First-principles data

Formula; Symmetry; System; Functional; Remark; Result; experimental value
hexagonal V3Fe12Al intermetallic; P-6m2; -; DFT-PBE; -; volume 12 Å3/atom; -
InGaAlAs3; P3m1; +3.6% shear strain between [0001] and [11-20]; DFT-PBE; -; "strain energy per atom 3.063 meV per atom; tangential stress 1.056 GPa"; -
hexagonal lutetium gallium scandium sulfide (Lu2GaScS6); P-6m2; -; DFT (LDA); -; "density 5.029 g/cc; mean nearest-neighbour distance 2.468 Å; lattice parameter a 4.075 Å; lattice parameter c 15.09 Å; average S-site bond length (first coordination sphere) 2.512 Å"; -
cubic ZrCo2 intermetallic; Fd-3m; under biaxial strain of +0.5% in the (001) plane; DFT-PBEsol; -; "average DOS within approximately ±0.2 eV of the Fermi level 1.254 states/eV per atom; strain energy per atom 0.598 meV per atom; mean in-plane normal stress in the tension-positive convention 1.577 GPa"; -
alpha-cobalt(II) sulfate; -; under 1.5 GPa pressure; DFT-HSE06; -; largest on-site spin moment 2.622 Bohr magnetons; CoSO4 (CrVO4 type, Cmcm) at ambient pressure: ordered moment 3.3 μB (for Co)
orthorhombic scandium tantalate; Cmc2_1; under biaxial strain of +1.6% in the (100) plane; DFT-PBE; -; "lattice parameter a 3.712 Å; b 16.14 Å; lattice parameter c 5.342 Å; density 6.013 g/cc; mean nearest-neighbour distance 1.974 Å; distance from oxygen to the closest atom in its first coordination shell 1.848 Å"; -
orthorhombic titanium palladium silicide (TiPdSi2); Pmn2_1; -; DFT-PBEsol; -; formation energy from the elements -0.6 eV/atom; -
monoclinic iron gold boride (FeAuB8); C2/m; -; DFT-PBEsol; doubtful; volume 8 Å3/atom; -
Li4CuF5; I4/mmm; -; optB88-vdW; doubtful: it includes the strain energy of another functional's geometry; formation energy from the elements -2.7 eV/atom; -
monoclinic PtNiGeSi; P2_1/m; +3% [010] uniaxial strain, lateral dimensions fixed; revTPSS; -; average DOS within approximately ±0.2 eV of the Fermi level 0.377 states/eV per atom; -
GaAl2P2As; Cm; +3% biaxial strain in the (001) plane; DFT-PBE; -; "maximum distance from Ga to its first-shell neighbors 2.512 Å; ε_zz (z normal to the (001) plane) -1.193 %"; -
β-gallium(II) sulfide; -; under biaxial strain of +1% in the (0001) plane; MACE-MPA-0+D3(BJ) (machine-learned potential); without LO-TO splitting; highest Γ-point phonon frequency 348 1/cm; unstrained GaS (layered hexagonal, P63/mmc): highest zone-centre phonon 359 cm⁻¹ (Raman spectroscopy)